DFT results

| Formula | Symmetry | System | Theory | Remark | Result | experiment |
|---|---|---|---|---|---|---|
| monoclinic Ca10ZnCdO12 | C2/m, #12 | - | GGA-PBE | doubtful | hole eff. mass (directional harmonic avg.) 1.463 m0 | - |
| monoclinic RuPdGeSi | P21, #4 | (100) facet, 9.6 Å thin film | GGA-PBEsol | - | surface energy 1.56 J/m^2 | - |
| trigonal RuCo | P-3m1, #164 | (10-10) facet, 9.2 Å thin film | GGA-PBEsol | doubtful: it includes the strain energy of another functional's geometry | surface energy 2.94 J/m^2 | - |
| monoclinic GeSiO4 | C2, #5 | - | GGA-PBEsol | - | unit cell dimension a 8.925 angstrom; b-axis lattice constant 5.055 angstrom; unit cell dimension c 8.427 angstrom; crystallographic density D_x 2.878 g/cm^3; lattice angle β of the conventional cell 90.89 deg; average distance d_avg from Si to the 4 nearest atoms 1.622 angstrom | - |
| TiIn3O6 | R3 | - | GGA-PBE | - | crystallographic density D_x 6.374 g/cm^3; nearest-neighbor distance averaged over all atoms 2.075 angstrom; unit cell dimension a 5.507 angstrom; unit cell dimension c 14.53 angstrom; average distance d_avg from In to the 6 nearest atoms 2.253 angstrom; average distance d_avg from Ti to the 6 nearest atoms 2.048 angstrom | - |
| Al2PAs | P3m1 | (11-20) surface, 9.9 Å film | PBE+D3 | doubtful: it includes the strain energy of another functional's geometry | surface energy 0.92 J/m^2 | - |
| orthorhombic GeSi5 | Imm2, #44 | (010) facet, film thickness: 11.6 Å, termination: H | GGA-PBEsol | - | ionization potential (IP) 4.55 eV | - |
| zinc-blende SiGe | - | (110) facet, film thickness: 15.9 Å, termination: H | r²SCAN | - | ionization potential (IP) 4.55 eV | - |
| β-lithium antimonide | - | (110) facet, 4.6 Å thin film | GGA-PBEsol | - | theoretical E_g (direct) 0.595 eV | Li3Sb (Fm-3m): smallest direct gap 3.1 eV (film, optical) |
| monoclinic PtNi7 | C2/m, #12 | palladium replacing nickel (site 4 of 4), 7.14% Pd doping | GGA-PBEsol | - | N(E) within ~0.4 eV of E_F 1.497 states/eV per atom; spin polarization P close to the Fermi level -58.17 %; net μ_spin per cell 9.262 μ_B; maximum local spin moment 0.751 μ_B | - |
| B1 strontium sulphide | - | (001) facet, 12.1 Å thin film | HSE | - | E_vac − E_CBM 1.62 eV | - |
| spinel cadmium gallate | - | - | HSE06@PBE | - | theoretical widest band gap in the vicinity of the Fermi level 3.241 eV; theoretical E_LUMO − E_HOMO 3.241 eV | band gap 3.5 eV (powder, diffuse reflectance) |
| monoclinic Hg2ZnTeS2 | Cm, #8 | neutral antisite tellurium on the zinc sublattice, 30-atom simulation cell, with respect to the elemental phases | SevenNet-0 (machine-learned potential) | - | ΔE_f 1.70 eV | - |
| orthorhombic Cs4Ag3AuO4 | Fmm2, #42 | - | SevenNet-l3i5 (machine-learned potential) | - | shear modulus (VRH average) 8.62 GPa; Hill-averaged Young's modulus 22.95 GPa; highest Gamma-point phonon wavenumber of the calculated cell 502.6 1/cm; energy relative to the composition-weighted average of CsAuO and CsAgO in their I4/mmm forms -5.830 meV atom⁻¹; Voigt-Reuss-Hill Poisson ratio ν_VRH 0.331; polycrystalline longitudinal sound velocity 2.515 km s⁻¹ | - |
| alpha-magnesium hydride | P42/mnm, #136 | - | HSE | - | theoretical E_g (direct) 5.783 eV | - |
| hexagonal-diamond germanium | - | substitutional antimony atom, +1.5% equibiaxial strain parallel to (0001), Sb doping level 6.25% | GGA-PBEsol | - | unit cell dimension a 4.068 angstrom; unit cell dimension c 6.651 angstrom; average of the 4 shortest interatomic distances from the doping site 2.651 angstrom; change in average atomic volume 1.224 % | - |